Simulation summary

We ran GGA-PBEsol on Ca₆SnGeO₂ (P4/mmm, No. 123) (+2.4% biaxial strain in the (001) plane, other dimensions held) and found that its mean distance to the nearest neighbour is 2.587 Å, its shortest distance from Ge to its first shell of neighbours is 3.354 Å and its longest distance from Ge to its first shell of neighbours is 3.421 Å.

When TiCo₆Ge₆ (P6/mmm, No. 191) (+1% biaxial strain in the (11-20) plane) is calculated with GGA-PBEsol, the strain normal to the (11-20) plane is -0.668 %.

We ran GGA-PBE on InGaAl₅As₇ (Cm, No. 8) (+1% uniaxial strain along [010]) and found that its volume is 24.5 Å³/atom.

We ran r²SCAN on HfZrTiTe6 (P3m1) and found that its density of states within about 0.2 eV of the Fermi level is 0.319 states/eV per atom.

When Y2PdInSn4 (P4/mmm) (+3% uniaxial strain along [110]) is calculated with r²SCAN, the calculated band gap is 0.00 eV.

When InAl₂N₃ (Cmc2₁, No. 36) (+1.5% uniaxial strain along [001]) is calculated with r2SCAN+rVV10, the mean electron mass is 0.25 m_e.

When NaCl-type SnP is calculated with LDA (remark: doubtful: it includes the strain energy of another functional's geometry), the energy of formation is -0.07 eV/atom.

When TaSiC₂ (P3m1, No. 156) (P3m1 order with 25% unlike pairs) is calculated with GGA-PBE, the density of states within about 0.4 eV of the Fermi level is 0.233 states/eV per atom.

When Mg2PdZn (P4/mmm) (+1% uniaxial strain along [001]) is calculated with PET-OMat-S (machine-learned potential), the lowest optical phonon at the zone centre (negative if imaginary) is 97.27 cm⁻¹.

We ran PET-OMat-S (machine-learned potential) on NiZnSn₂ (P3̄m1, No. 164) (remark: without LO-TO splitting) and found that its top optical phonon is 223 cm-1.

When In₂SbBi (P2₁/m, No. 11) is calculated with LDA, the calculated band gap is 0.00 eV.

We ran RPBE on SnAl2 (P6222) and found that its density of states within about 0.2 eV of the Fermi level is 0.515 states/eV per atom.

We ran GGA-PBE on ferroelectric LiNbO₃ (R3c, No. 161) (at 3 GPa) and found that its volume is 10.7 Å³/atom. When LiNbO3 (R3c) at ambient pressure is measured, the volume is 10.61 Å³/atom (293 K, diffraction).

When ordered Al₀.₅Ga₀.₅As (Ima2, No. 46) is calculated with PBE+D3(BJ) (remark: doubtful: it includes the strain energy of another functional's geometry), the energy relative to the P-4m2 order is -0.352 meV/atom.

When KBr (Fm-3m) (on the lattice of KCl) is calculated with GGA-PBEsol (remark: without LO-TO splitting), the top optical phonon is 154 cm-1. In the lab, KBr (Fm-3m) shows a highest zone-centre phonon of 115 cm⁻¹ (film, far-infrared transmission).

When ordered Sn₀.₅Si₀.₅O₂ (I4₁md, No. 109) (-0.5% uniaxial strain along [001]) is calculated with rigid-ion Morse (force field), the energy relative to the unstrained cell is 0.360 meV/atom and the uniaxial stress, positive in tension is -2.279 GPa.

When HfSn₃Se₈ (P3̄m1, No. 164) (-3.6% biaxial strain in the (0001) plane) is calculated with PET-OMat-S+D3(BJ) (machine-learned potential), the volume is 24.4 Å³/atom.

We ran GGA-PBEsol on CuCrS₂ (R3̄m, No. 166) (-1% uniaxial strain along [0001]) and found that its lattice constant a is 3.484 Å, its lattice constant c is 20.08 Å, its density is 4.239 g/cm³, its mean distance to the nearest neighbour is 2.173 Å, its shortest distance from S to its first shell of neighbours is 2.109 Å and its longest distance from S to its first shell of neighbours is 2.362 Å. In experiments on unstrained CuCrS2 (rhombohedral, R-3m), a = 3.482, c = 18.686 Å.

We ran GGA-PBE on ordered Mg₀.₅Zn₀.₅Se (P6₃mc, No. 186) and found that its mean electron mass is 0.13 m_e.

We ran rSCAN on BGaAl2Sb4 (Cm) and found that its calculated smallest direct gap is 0.336 eV.

We ran GGA-PBEsol on Ge3Si3N8 (Pm) (+1.5% uniaxial strain along [100], other dimensions held) and found that its mean electron mass is 0.36 m_e.

We ran GGA-PBEsol on K₂TaNbO₆ (Pm, No. 6) (-2.25% biaxial strain in the (001) plane) (remark: doubtful) and found that its shortest distance from K to its first shell of neighbours is 2.729 Å.

We ran r²SCAN on SnCdSeTe (Pm, No. 6) (on the lattice of SnGeSeTe) and found that its density of states within about 0.2 eV of the Fermi level is 0.128 states/eV per atom.

We ran MEAM (force field) on B2 PtAl (+0.75% biaxial strain in the (001) plane) (remark: without LO-TO splitting) and found that its top optical phonon is 351 cm-1.